AcN (space group P63mc)
functional: LDA
electronic density of states near the Fermi level (within about 0.4 eV): 0.113 states/eV per atom

YSc₄N₅ (space group C2/m, #12), (100) facet, film thickness 18.8 Å
functional: PBE
mean distance to the closest neighbouring atom: 2.178 Å
film thickness measured between the outermost atomic centers: 17.32 Å
separation of the closest pair of atoms: 2.020 Å

ordered Ge₂.₅Si₀.₅N₄ (space group Pm, #6), neutral vacancy on the germanium sublattice (V_Ge) (site 5 of 5), supercell of 28 atoms
functional: r2SCAN
total magnetization of the cell: 4 μB
largest single-site spin moment (m_max): 0.744 μB

MoReS₄ (space group C2/m, #12)
functional: LDA (VWN)
electronic density of states near the Fermi level (within about 0.4 eV): 0.409 states/eV per atom

HfTaNbC₃ (space group P3m1, #156), neutral vacancy on the niobium sublattice (V_Nb), supercell of 24 atoms
functional: PBE
mean outward relaxation of the nearest neighbours around the defect: 0.053 Å
maximum displacement of a host atom from its unrelaxed position: 0.071 Å

PdSb2 (space group Pa-3), neutral Sb interstitial, 24-atom cell
functional: optB88-vdW
electronic density of states near the Fermi level (within about 0.4 eV): 0.398 states/eV per atom

MnZnTe₂ (space group P3̄m1, #164), (101̄0) facet, film thickness 7.1 Å
functional: LDA
work function Φ: 5.04 eV

ordered InP₀.₅Sb₀.₅ (space group R3m, #160), (112̄0) facet, film thickness 8.9 Å
functional: revPBE+D3(BJ)
remark: doubtful: it includes the strain energy of another functional's geometry
surface energy σ: 0.60 J/m²

orthorhombic indium monosulfide
functional: PBEsol+D3
mean atomic volume: 22.5 Å³/atom
measured: volume = 23.29 Å³/atom (diffraction)

Mn3Si (space group Fm-3m)
functional: MACE-MPA-0 (machine-learned potential)
mean atomic volume: 10.9 Å³/atom
measured: volume = 11.67 Å³/atom (diffraction)

sodium iodide (space group Fm3̄m, #225), (110) facet, film thickness 9.0 Å
functional: PBEsol
computed minimum direct energy gap: 3.280 eV
measured: bulk NaI (Fm-3m): band gap = 5.9 eV

MnHgTe2 (space group R3m)
functional: PBEsol
remark: not the ground state
mean atomic volume: 32.1 Å³/atom

PbCdI₄ (space group P2/m, #10), 2D sheet, 1L nanosheet
functional: MS2
electron affinity: 3.73 eV

GaAlSbP (space group P3m1, #156)
functional: PBEsol
electronic density of states near the Fermi level (within about 0.4 eV): 0.087 states/eV per atom

AuInSe₂ (space group R3m, #160)
functional: PBE+D3(BJ)
remark: without LO-TO splitting
highest phonon wavenumber at q = 0 (without LO–TO splitting): 204 1/cm

CsRbKCrF₆ (space group F4̄3m, #216)
functional: PBE
largest single-site spin moment (m_max): 3.006 μB

TaAl12, (001) film, about 8 Å thick
functional: PBE
work function Φ: 4.16 eV

Co₃PdSi₄ (space group R3, #146)
functional: LDA
remark: doubtful: it includes the strain energy of another functional's geometry
formation energy from the elements: -0.63 eV/atom

Hg₂ZnS₂Se (space group P3m1, #156)
functional: HSEsol
computed minimum direct energy gap: 0.318 eV

Sc₂InN₃ (space group C2/m, #12), neutral vacancy on the indium sublattice (V_In), 24-atom host supercell, chemical potentials taken from the elemental phases
functional: PBE
E_form: 4.58 eV

WSSe, sheet
functional: PBE
remark: doubtful
ionisation energy: 5.49 eV

wurtzite aluminium phosphide, neutral vacancy on the aluminum sublattice (V_Al), supercell of 36 atoms
functional: PBEsol
remark: doubtful: the moment doesn't fit the electron count, so bands are partly filled on this k-mesh
computed widest gap in the density of states around E_F: 1.604 eV
computed energy separation between the highest filled and lowest empty states: 0.000 eV
measured: undoped AlP (zincblende, F-43m): band gap = 2.41 eV (298 K, indirect)

Sn2Ge2Te3Se, sheet
functional: PBE
mean distance to the closest neighbouring atom: 2.738 Å
geometric thickness (center to center of the outermost atoms): 3.061 Å
unit-cell edge length a: 8.691 Å
b: 9.212 Å
average nearest-neighbor distance around Se (CN = 3): 2.666 Å
average nearest-neighbor distance around Te (CN = 3): 2.959 Å

KMo₂AgC₂ (space group P6̄m2, #187)
functional: PBEsol
remark: without LO-TO splitting
highest phonon wavenumber at q = 0 (without LO–TO splitting): 623 1/cm

HAlO2 (space group Cmc21), neutral O vacancy (4-fold site), 32-atom cell, from the pure elements
functional: vdW-DF-C09
remark: doubtful: it includes the strain energy of another functional's geometry
E_form: 7.30 eV

Ni6CdHg2Pb3 (space group P-6m2)
functional: r2SCAN
remark: doubtful: it includes the strain energy of another functional's geometry
formation energy from the elements: 0.06 eV/atom

α-tellurium dioxide, oxygen-site nitrogen (N_O), on 1 of 16 sublattice sites
functional: PBE
computed widest gap in the density of states around E_F: 2.009 eV
computed energy separation between the highest filled and lowest empty states: 0.149 eV
measured: undoped TeO2 (α, P41212): optical gap = 3.75 eV

In₃PAs₂ (space group P3m1, #156), (112̄0) facet, film thickness 6.4 Å
functional: HSE06
computed band gap E_g: 1.01 eV
measured: bulk In3PAs2 (alloy, F-43m): band gap = 0.7 eV (0 K, transmission edge and photoluminescence)

BaSr4Al9 (space group R-3m)
functional: PBE
mean atomic volume: 25.9 Å³/atom

MgZn3Ge4Te12 (space group Pm)
functional: PET-OMAD-S (machine-learned potential)
mean atomic volume: 28.0 Å³/atom

gamma-ZrH (space group P42/mmc), (101) surface, 8.2 Å film
functional: PBEsol
electronic density of states near the Fermi level (within about 0.2 eV): 0.870 states/eV per atom

Ga₂AlBAs₄ (space group P3m1, #156)
functional: r2SCAN
remark: doubtful: the gap is so narrow that the bands may be crossed or inverted
computed minimum direct energy gap: 0.139 eV